{"formula": "BeCd3Te4 (beryllium cadmium telluride)", "sg": "I-42m", "case": "substitutional Au on the Cd site (Au(Cd)) (site 1 of 2), 1 out of 15", "xc": "DFT (PBEsol)", "remark": "doubtful: the moment doesn't fit the electron count, so bands are partly filled on this k-mesh", "theoretical width of the largest electronic gap close to EF [eV]": 0.975, "theoretical energy of the lowest unoccupied state relative to the highest occupied state [eV]": 0.000}
{"formula": "HfTiSnS6 (hafnium titanium tin sulfide)", "sg": "Cm", "xc": "HSE06+D3(BJ)", "theoretical width of the largest electronic gap close to EF [eV]": 1.308, "theoretical energy of the lowest unoccupied state relative to the highest occupied state [eV]": 1.308}
{"formula": "Cu2CdGeS3Te", "sg": "Cm", "case": "substitutional Cl on the S site (Cl(S)) (site 1 of 2), 1 out of 12", "xc": "HSE06 hybrid DFT", "theoretical width of the largest electronic gap close to EF [eV]": 1.213, "theoretical energy of the lowest unoccupied state relative to the highest occupied state [eV]": 0.000}
{"formula": "ZnGaAlS4 (zinc gallium aluminum sulfide)", "sg": "I-4", "case": "substitutional Tl on the Zn site (Tl(Zn)), 1 out of 5", "xc": "DFT (PBEsol)", "theoretical width of the largest electronic gap close to EF [eV]": 1.427, "theoretical energy of the lowest unoccupied state relative to the highest occupied state [eV]": 0.101}
{"formula": "Si2SSe3", "sg": "Cm", "case": "substitutional I on the Se site (I(Se)) (site 1 of 3), 1 out of 24", "xc": "HSE06+D3", "theoretical width of the largest electronic gap close to EF [eV]": 1.960, "theoretical energy of the lowest unoccupied state relative to the highest occupied state [eV]": 0.795, "cell spin magnetic moment [μ_B]": 1, "highest spin moment of any atom [μ_B]": 0.132}
{"formula": "Rb2ReFCl5", "sg": "I4mm", "case": "neutral missing Rb atom (v(Rb)), 36 atoms per supercell", "xc": "DD-r2SCANH", "theoretical width of the largest electronic gap close to EF [eV]": 3.061, "theoretical energy of the lowest unoccupied state relative to the highest occupied state [eV]": 0.000, "cell spin magnetic moment [μ_B]": 11, "highest spin moment of any atom [μ_B]": 1.684}
{"formula": "RhTe6Br3", "sg": "R-3c", "case": "substitutional Se on the Te site (Se(Te)), doped with 8.33% selenium", "xc": "DD-r2SCANH", "theoretical width of the largest electronic gap close to EF [eV]": 1.761, "theoretical energy of the lowest unoccupied state relative to the highest occupied state [eV]": 1.761}
{"formula": "Sr2AlNbO6", "sg": "Fm-3m", "xc": "evGW0@r2SCAN", "theoretical width of the largest electronic gap close to EF [eV]": 5.019, "theoretical energy of the lowest unoccupied state relative to the highest occupied state [eV]": 5.019}
{"formula": "K7NbAs4 (potassium niobium arsenide)", "sg": "Pmn2_1", "xc": "HISS", "theoretical width of the largest electronic gap close to EF [eV]": 1.926, "theoretical energy of the lowest unoccupied state relative to the highest occupied state [eV]": 1.926, "experiment": "band gap 1.8 eV"}
{"formula": "BaCdS2", "sg": "Pnma", "xc": "BLYP", "theoretical width of the largest electronic gap close to EF [eV]": 1.833, "theoretical energy of the lowest unoccupied state relative to the highest occupied state [eV]": 1.833}
{"formula": "MgCN2", "sg": "Pnma", "case": "O substituting for N (site 2 of 2), 1 in 16", "xc": "PBE0", "theoretical width of the largest electronic gap close to EF [eV]": 3.525, "theoretical energy of the lowest unoccupied state relative to the highest occupied state [eV]": 3.525, "cell spin magnetic moment [μ_B]": 1, "highest spin moment of any atom [μ_B]": 0.208}
{"formula": "InAl4PAs4", "sg": "Cm", "xc": "DFT-LDA", "theoretical width of the largest electronic gap close to EF [eV]": 1.375, "theoretical energy of the lowest unoccupied state relative to the highest occupied state [eV]": 1.375}
{"formula": "AlBNP", "sg": "R3m", "case": "substitutional Zn on the Al site (Zn(Al)), 1 out of 13", "xc": "HSE06+D3(BJ)", "theoretical width of the largest electronic gap close to EF [eV]": 1.447, "theoretical energy of the lowest unoccupied state relative to the highest occupied state [eV]": 0.000}
{"formula": "SrB2PtO6", "sg": "R-3", "case": "substitutional Ga on the B site (Ga(B)), 1 out of 8", "xc": "LC-ωPBE", "theoretical width of the largest electronic gap close to EF [eV]": 9.544, "theoretical energy of the lowest unoccupied state relative to the highest occupied state [eV]": 9.544}
{"formula": "chalcopyrite magnesium germanium diphosphide", "case": "substitutional Si on the Ge site (Si(Ge)), 1 out of 10", "xc": "HSE06 hybrid DFT", "theoretical width of the largest electronic gap close to EF [eV]": 2.117, "theoretical energy of the lowest unoccupied state relative to the highest occupied state [eV]": 2.117, "experiment": "undoped MgGeP2 (sphalerite, F-43m): band gap 2.0 eV"}
{"formula": "RaPdO3 (radium palladium oxide)", "sg": "P6_3mc", "case": "neutral missing Ra atom (v(Ra)), 30 atoms per supercell", "xc": "HSE06 hybrid DFT", "theoretical width of the largest electronic gap close to EF [eV]": 3.016, "theoretical energy of the lowest unoccupied state relative to the highest occupied state [eV]": 0.000}